{"formula": "Pd5CuAl6", "sg": "P2/m", "case": "neutral O interstitial, 24-atom cell", "xc": "MVS", "electronic density of states near the Fermi level (within about 0.4 eV) [states/eV per atom]": 0.244}
{"formula": "tetragonal Al4ZnFe3", "sg": "P4/mmm", "case": "neutral Al-on-Fe antisite defect (AlFe) (site 1 of 3), cell size N_atoms = 32", "xc": "BEEF-vdW", "remark": "doubtful", "electronic density of states near the Fermi level (within about 0.4 eV) [states/eV per atom]": 0.748, "spin polarisation in the vicinity of the Fermi level [%]": -3.33, "total magnetic moment per cell [Bohr magnetons]": 3.268, "maximum site-projected spin moment [Bohr magnetons]": 1.675}
{"formula": "tetragonal RhMoZr2", "sg": "P4/mmm", "case": "Nb incorporated on the Mo sublattice (NbMo), 1 out of 8", "xc": "DFT-r2SCAN", "electronic density of states near the Fermi level (within about 0.4 eV) [states/eV per atom]": 0.784}
{"formula": "Mg2PdAu4Zn", "sg": "P4/mmm", "case": "Hg substituting for Au, 1 in 16", "xc": "DFT-HSE06", "electronic density of states near the Fermi level (within about 0.4 eV) [states/eV per atom]": 0.248}
{"formula": "tetragonal ZnPdYGe2", "sg": "I-4m2", "case": "neutral Zn vacancy (VZn), cell size N_atoms = 25", "xc": "r²SCAN+D3(BJ)", "electronic density of states near the Fermi level (within about 0.4 eV) [states/eV per atom]": 0.261}
{"formula": "tetragonal SnFe2U2", "sg": "P4/mbm", "case": "In incorporated on the Sn sublattice (InSn), dopant: In, 25%", "xc": "DFT (LDA)", "remark": "doubtful: the average over energy may be far from the value at the Fermi level itself, and can even change the other way", "electronic density of states near the Fermi level (within about 0.4 eV) [states/eV per atom]": 1.427}
{"formula": "1T-niobium disulfide", "sg": "P-3m1", "case": "Au incorporated on the Nb sublattice (AuNb), 1 out of 9", "xc": "r²SCAN+D3(BJ)", "electronic density of states near the Fermi level (within about 0.4 eV) [states/eV per atom]": 0.473}
{"formula": "orthorhombic Ga6Co5Fe", "sg": "Immm", "xc": "DFT-HSE06", "electronic density of states near the Fermi level (within about 0.4 eV) [states/eV per atom]": 0.161}
{"formula": "YRuGa5", "sg": "P4/mmm", "case": "Ag substituting for Ru, 1 in 4", "xc": "optB88-vdW", "electronic density of states near the Fermi level (within about 0.4 eV) [states/eV per atom]": 0.339}
{"formula": "tetragonal CoIr2Nb", "sg": "P4/mmm", "xc": "DFT-HSE06", "electronic density of states near the Fermi level (within about 0.4 eV) [states/eV per atom]": 0.293}
{"formula": "monoclinic Hf5C3Si2", "sg": "C2/m", "xc": "DFT-r2SCAN", "electronic density of states near the Fermi level (within about 0.4 eV) [states/eV per atom]": 0.284}
{"formula": "tetragonal GaZr4Si", "sg": "I422", "case": "In incorporated on the Ga sublattice (InGa), 1 out of 4", "xc": "DFT-r2SCAN", "electronic density of states near the Fermi level (within about 0.4 eV) [states/eV per atom]": 0.774}
{"formula": "trigonal RhBa2", "sg": "P-3m1", "case": "neutral Ba vacancy (VBa), cell size N_atoms = 27", "xc": "DFT-r2SCAN", "electronic density of states near the Fermi level (within about 0.4 eV) [states/eV per atom]": 0.792}
{"formula": "tetragonal ZnCu6Pt", "sg": "P4/mmm", "xc": "DFT-HSE06", "electronic density of states near the Fermi level (within about 0.4 eV) [states/eV per atom]": 0.225}
{"formula": "9R-barium ruthenate", "sg": "R-3m", "case": "Mg incorporated on the Ru sublattice (MgRu) (site 2 of 2), 1 out of 6", "xc": "DFT-PBEsol", "remark": "doubtful: the average over energy may be far from the value at the Fermi level itself, and can even change the other way", "electronic density of states near the Fermi level (within about 0.4 eV) [states/eV per atom]": 0.586}
{"formula": "hexagonal Sn3Pt2", "sg": "P63/mmc", "case": "Rh incorporated on the Sn sublattice (RhSn) (6-fold site), dopant: Rh, 5.56%", "xc": "v2-sregTM", "electronic density of states near the Fermi level (within about 0.4 eV) [states/eV per atom]": 0.389}
{"formula": "Ta2Sn3Se10", "sg": "P-1", "case": "neutral Se vacancy (site 2 of 5), 30-atom cell", "xc": "HISS", "remark": "doubtful: the average over energy may be far from the value at the Fermi level itself, and can even change the other way", "electronic density of states near the Fermi level (within about 0.4 eV) [states/eV per atom]": 0.099}
{"formula": "tetragonal InFe2Zr2", "sg": "P4/mbm", "xc": "MS-PBEl", "electronic density of states near the Fermi level (within about 0.4 eV) [states/eV per atom]": 0.730, "spin polarisation in the vicinity of the Fermi level [%]": -5.45, "maximum site-projected spin moment [Bohr magnetons]": 2.102}
{"formula": "rhombohedral PdPtCo3", "sg": "R3m", "case": "neutral Pd-on-Pt antisite defect (PdPt), cell size N_atoms = 35", "xc": "DFT-r2SCAN", "electronic density of states near the Fermi level (within about 0.4 eV) [states/eV per atom]": 0.907, "spin polarisation in the vicinity of the Fermi level [%]": -67.65, "total magnetic moment per cell [Bohr magnetons]": 44.55, "maximum site-projected spin moment [Bohr magnetons]": 2.130}
{"formula": "orthorhombic MoVTi4", "sg": "Amm2", "xc": "HISS", "electronic density of states near the Fermi level (within about 0.4 eV) [states/eV per atom]": 0.680}
{"formula": "tetragonal YLaMg", "sg": "I4mm", "case": "Cd incorporated on the Mg sublattice (CdMg), 1 out of 9", "xc": "r²SCAN-L", "electronic density of states near the Fermi level (within about 0.4 eV) [states/eV per atom]": 1.272}
{"formula": "trigonal Mo3W2Nb2C7", "sg": "P3m1", "xc": "HSE12", "electronic density of states near the Fermi level (within about 0.4 eV) [states/eV per atom]": 0.245}
{"formula": "tetragonal ZnAgYLa", "sg": "P4mm", "case": "neutral Y vacancy (VY), cell size N_atoms = 32", "xc": "DFT-PBEsol", "electronic density of states near the Fermi level (within about 0.4 eV) [states/eV per atom]": 0.906}
{"formula": "monoclinic Al3Ta2Hf4C3", "sg": "C2/c", "xc": "HSE12", "electronic density of states near the Fermi level (within about 0.4 eV) [states/eV per atom]": 0.240}
{"formula": "Cu2Sb-type manganese aluminum germanide", "xc": "mBEEF", "electronic density of states near the Fermi level (within about 0.4 eV) [states/eV per atom]": 0.365, "spin polarisation in the vicinity of the Fermi level [%]": 13.56, "maximum site-projected spin moment [Bohr magnetons]": 2.272, "measured": "ordered moment = 1.4 μB (powder, for Mn, neutron diffraction)"}
{"formula": "cubic Laves phase Co2Ti", "case": "Cr incorporated on the Ti sublattice (CrTi), 1 out of 8", "xc": "BEEF-vdW", "electronic density of states near the Fermi level (within about 0.4 eV) [states/eV per atom]": 1.428, "spin polarisation in the vicinity of the Fermi level [%]": -28.92, "total magnetic moment per cell [Bohr magnetons]": 13.9, "maximum site-projected spin moment [Bohr magnetons]": 2.717}
{"formula": "tetragonal Co2RhNb", "sg": "P4/mmm", "xc": "DFT-PBEsol", "electronic density of states near the Fermi level (within about 0.4 eV) [states/eV per atom]": 0.945}
{"formula": "trigonal Co7Rh6Ir", "sg": "P3m1", "case": "Cu incorporated on the Co sublattice (CuCo) (site 7 of 7), dopant: Cu, 14.3%", "xc": "OFR2", "electronic density of states near the Fermi level (within about 0.4 eV) [states/eV per atom]": 1.190, "spin polarisation in the vicinity of the Fermi level [%]": -11.25, "total magnetic moment per cell [Bohr magnetons]": 12.38, "maximum site-projected spin moment [Bohr magnetons]": 1.869}
{"formula": "ZrCo3B2", "sg": "R-3m", "case": "Nb substituting for Zr (site 1 of 2), 1 in 6", "xc": "r²SCAN+SOC", "electronic density of states near the Fermi level (within about 0.4 eV) [states/eV per atom]": 0.527}
{"formula": "fluorite-type PtSn2", "sg": "Fm-3m", "case": "Pb substituting for Sn, 1 in 16", "xc": "r²SCAN+SOC", "electronic density of states near the Fermi level (within about 0.4 eV) [states/eV per atom]": 0.329}
{"formula": "cubic Al3Rh8Mg4Si", "sg": "Pm-3m", "xc": "MS-B86bl", "remark": "doubtful", "electronic density of states near the Fermi level (within about 0.4 eV) [states/eV per atom]": 0.253}
{"formula": "tetragonal CrTa2B2", "sg": "P4/mbm", "case": "Ti incorporated on the Cr sublattice (TiCr), 1 out of 6", "xc": "DFT-HSE06", "electronic density of states near the Fermi level (within about 0.4 eV) [states/eV per atom]": 0.220}